Simulation summary

| Compound | Symmetry | System | Functional | Result | expt. |
|---|---|---|---|---|---|
| CsFeZnP2 | P2_1/c, monoclinic | - | GGA-PBE | ρ_calc 4.51 g/cm³; signed distance to the hull of all other phases (positive above) 127 meV atom⁻¹; E_coh per atom 3.11 eV per atom | - |
| Rb2HfBr6 | P-3m1, trigonal | - | r²SCAN+rVV10 | calculated band gap 3.5 eV | - |
| Cs2NaTlH6 | Fm-3m, cubic | - | HSE06 hybrid DFT | calculated band gap 1.1 eV | - |
| Na7Mn2Cl8F3 | Pmm2, orthorhombic | - | r²SCAN+U | magnetic moment 0.0 μ_B/atom | - |
| ScGa | P4/mmm, tetragonal | - | BEEF-vdW | atomic volume 19 Å³/atom | ScGa (Cmcm): volume = 19.98 Å³/atom (diffraction) |
| Li2MgW2O8 | P-1 | - | r2SCAN meta-GGA | magnetic moment 0.0 μ_B/atom | - |
| GdMgPt2 | P6_3/mmc, hexagonal | - | GGA-PBE | magnetic moment 0.0 μ_B/atom | - |
| LiMn2CuP2 | P-4m2, tetragonal | transition: Néel | r²SCAN fit to orders, Monte Carlo | Néel point from a spin-model fit to magnetic orders 773 K | - |